Simulation summary

1. Li2CN2 [I4/mmm]: DFT-PBEsol unit-cell parameter a 3.658 Å, unit cell dimension c 8.694 Å, mass per unit volume 1.539 g cm⁻³, average nearest-neighbor distance 1.563 Å, minimum distance from N to its nearest neighbors 1.235 Å, maximum first-shell bond length around nitrogen 1.235 Å; vs expt.: a = 3.687, c = 8.668 Å (diffraction), density 1.51 g/cm³ (tetragonal)
2. AlBGaSb₃ [#8]: DFT-PBEsol Debye temperature from elastic constants 309.0 K
3. As₂Be [#15], +0.8% biaxial strain in the (001) plane: LAK calculated energy gap 0.96 eV
4. C₃Ge₇Si₆ [#160], at 3 GPa: DFT-PBEsol mean atomic volume 16.8 A^3/atom
5. C₄H₂₀B₄Cl₂N₂O₆ [#2]: HSE06+D3 calculated minimum direct band gap 5.457 eV
6. Co₆IrNi₅ [#65]: DFT-PBEsol magnetization M 1.14 μ_B/atom
7. Mn₈TiV₃ [#115]: PET-OMat-S (machine-learned potential) (remark: without LO-TO splitting) top zone-centre optical mode 379 cm^-1
8. CsRbTeSe [P3m1]: DFT-r2SCAN heat of formation -1.08 eV per atom